- Zr2Ta2NbRu in C2/m: DFT-r2SCAN electronic density of states near the Fermi level (within about 0.2 eV) 0.769 states/eV per atom
- Sr2RuFeO6 in C2/m, -0.5% uniaxial strain along [100]: DFT-r2SCAN calculated Eg 0.18 eV
- Ga4NSb3 in P3m1: DFT-PBEsol electronic density of states near the Fermi level (within about 0.2 eV) 0.227 states/eV per atom
- CsMg3ZnPAs2 in No. 25, ε_biax = -0.5% in the (010) plane: r2SCAN+rVV10 effective mass of electrons 0.31 m_e
- MnZn13 in C2/m: MACE-MPA-0 (machine-learned potential) formation enthalpy -0.02 eV atom⁻¹
- V2SiP2S2 in No. 187: DFT-PBEsol mean atomic volume 16.0 Å3/atom
- Ta3Nb4 in No. 160: SevenNet-0 (machine-learned potential) stiffness matrix element C44 19.28 GPa, Poisson's ratio (Voigt–Reuss–Hill average) 0.475, polycrystalline longitudinal sound velocity 4.058 km s⁻¹, shear sound speed (polycrystalline) 0.877 km s⁻¹, Debye temperature ΘD from the average sound velocity 113.2 K
- K2PbSnGeS4 in No. 8: DFT-PBEsol calculated lowest direct bandgap 0.960 eV
- LiYbSn in No. 187: DFT-PBEsol formation enthalpy -0.62 eV atom⁻¹
- HfPo in No. 216: DFT-PBEsol electronic density of states near the Fermi level (within about 0.2 eV) 1.918 states/eV per atom, energy relative to the NiAs-type phase 923.6 meV/atom
- SrS4 in No. 15: MS-PBEl electronic density of states near the Fermi level (within about 0.2 eV) 0.467 states/eV per atom
- TiAgCu2 in No. 25: DFT-PBEsol mean atomic volume 13.9 Å3/atom
- Mg3Y3CuSi2 in No. 189: r2SCAN-L mean atomic volume 20.9 Å3/atom
- SbOBr in P4/nmm: r2SCAN+rVV10 effective mass of electrons 0.36 m_e
- CaSn2S3 in No. 164: r2SCAN+SOC mean atomic volume 24.4 Å3/atom
- ilmenite ZnSnO3, under 10 GPa: DFT-PBEsol mh* (harmonic average over directions) 2.584 m_e
- RhAg3Pd2 in P4/mmm: MACE-MPA-0 (machine-learned potential) mean atomic volume 16.4 Å3/atom
- TaV2C2 in No. 71: DFT-HSE06 lowest Γ-point phonon frequency excluding acoustic modes (imaginary reported as negative) 144.1 cm^-1
- Ga3Al3P4N2 in No. 156: DFT-PBEsol stiffness matrix element C44 46.45 GPa, Poisson's ratio (Voigt–Reuss–Hill average) 0.282, HV (empirical estimate) 7.982 GPa, polycrystalline longitudinal sound velocity 6.914 km s⁻¹, shear sound speed (polycrystalline) 3.812 km s⁻¹, Debye temperature ΘD from the average sound velocity 493.7 K
- ErPdAs in No. 216, using the ErPdSb cell parameters: WC total magnetic moment per atom 0.89 Bohr magnetons per atom
- chalcopyrite MgSiP2 in No. 122, -0.5% uniaxial deformation along [100]: DFT-HSE06 mean atomic volume 20.7 Å3/atom [expt.: unstrained MgSiP2 (I-42d): volume 20.65 Å³/atom (diffraction)]
- Hf2Co2Ag in No. 127: DFT-PBEsol incompressibility 162 GPa
- PdPtSi2 in No. 99: DFT-HSE06 mean atomic volume 14.2 Å3/atom
- MoPt2Se6 in No. 12: rev-vdW-DF2 total magnetic moment per atom 0.17 Bohr magnetons per atom